* La₅GaTe₈ [I4̄, tetragonal], neutral Te vacancy defect (site 1 of 2), 28 atoms per supercell, pure elements as reference: MACE-MPA-0 (machine-learned potential) formation energy 2.34 eV
* Sr₂CaAu₄Ga₃ [P4̄m2, tetragonal], neutral Sr vacancy defect, 30 atoms per supercell, pure elements as reference: r2SCAN formation energy 2.74 eV
* Sr₂ZnNAs [P2₁/m, monoclinic], (010) slab, film 6.0 angstroms in thickness: HSE06 electron affinity 2.55 eV
* In3GaSe4 [R3m], Te substituting for Se (site 3 of 4), 1 in 16: SevenNet-l3i5+D3(BJ) (machine-learned potential) substitution energy 0.38 eV
* Zr4ZnSb [P4/mcc]: PBEsol volume 20.8 Å³ per atom
* AgSbO₃ [C2/m, monoclinic], neutral H in an interstitial position, 30 atoms per supercell, pure elements as reference: HSE06 (remark: doubtful: it includes the strain energy of another functional's geometry) formation energy 0.51 eV
* CaGa2SiN4 [I-42m], (100) surface, 12.3 Å film: PBEsol computed smallest direct gap 0.479 eV
* V2Mo2Ge3Si5 [Amm2], Mn substituting for V (next to 3 Ge and 7 Si), 1 in 6: r²SCAN+rVV10 density of states within about 0.4 eV of the Fermi level 0.314 states/eV per atom
* CdCo₂F₆ [P3̄1m, trigonal], (101̄1) slab, film 13.2 angstroms in thickness: HSE06 magnetic moment 0.67 μB per atom
* Ba₄PtP, (001)-oriented slab, roughly 10 angstroms thick, using the ordered phase's crystallographic axes: HSE06 density of states within about 0.2 eV of the Fermi level 0.707 states/eV per atom
* UAu₂Al₂ [Cmme, orthorhombic]: r2SCAN (remark: not the ground state; doubtful) volume 19.9 Å³ per atom
* KAgSiF₆ [P312, trigonal], Ca substitutional on Ag, sublattice concentration 1/6: r²SCAN+D3(BJ) computed widest gap near the Fermi level 3.535 eV, computed gap between filled and empty levels 0.000 eV
* MgCd₅SeTe₅ [Pm, monoclinic], neutral Cd vacancy defect (site 3 of 5), 24 atoms/cell: PBEsol (remark: doubtful) net spin moment of the cell 0.278 μB, largest spin moment on one atom 0.048 μB
* fergusonite LuNbO₄, Ca substitutional on Lu, sublattice concentration 1/4: HSE06 (remark: doubtful) net spin moment of the cell 0.250 μB, largest spin moment on one atom 0.045 μB
* Sr2Sb2O2S3 [C2/m]: r²SCAN+rVV10 computed widest gap near the Fermi level 1.289 eV, computed gap between filled and empty levels 1.289 eV; vs experiment: Sr2Sb2O2S3 (P21/c): band gap = 2.44 eV (powder, diffuse reflectance)
* Ti2TaMn [P4/mmm], (110) surface, 4.2 Å film: PBEsol density of states within about 0.2 eV of the Fermi level 1.307 states/eV per atom
* CoNi₂Al₂, (001)-oriented slab, slab thickness of about 7 Å, indexed in the ordered cell, Ni atoms nearest the surface replaced with Cu: r2SCAN density of states within about 0.2 eV of the Fermi level 0.348 states/eV per atom, spin polarisation near the Fermi level 34.21 %, largest spin moment on one atom 0.498 μB
* Sc₂Pt₄AlGe [Amm2, orthorhombic], (010) slab, film 3.5 angstroms in thickness: r2SCAN work function 3.15 eV
* Ta₂O₅ [Pmmn, orthorhombic], Zr substitutional on Ta, 25% Zr doping: DD-RSH-CAM computed widest gap near the Fermi level 2.057 eV, computed gap between filled and empty levels 0.000 eV, net spin moment of the cell 1 μB, largest spin moment on one atom 0.371 μB; vs experiment: undoped Ta2O5 (phase not stated): band gap = 3.9 eV
* SiO₂ [C2, monoclinic], vanadium substitutional on Si (site 4 of 4), 25% V doping: PBEsol lattice constant a 8.005 Å, lattice constant b 12.21 Å, lattice constant c 5.005 Å, mean distance from the doped site to its 4 nearest neighbours 1.776 Å, change in volume per atom 7.781 %
* SnS₂ [R3̄m, rhombohedral], Fe substitutional on Sn (site 1 of 2), sublattice concentration 1/12: LDA+U (remark: doubtful: the moment doesn't fit the electron count, so bands are partly filled on this k-mesh) net spin moment of the cell 2.209 μB, largest spin moment on one atom 2.843 μB
* SrPt3Ga4 [P4/mmm]: HSE06 elastic constant C33 136.4 GPa, elastic constant C44 26.28 GPa, Poisson's ratio (Hill average) 0.394
* GdCuAl₄Ge₂ [C2/m, monoclinic]: HSE06 magnetic moment 0.88 μB per atom
* Ti₅Te₄ [I4/m, tetragonal]: PBEsol lattice constant a 10.08 Å, lattice constant c 3.657 Å; vs experiment: a = 10.164, c = 3.772 Å (diffraction)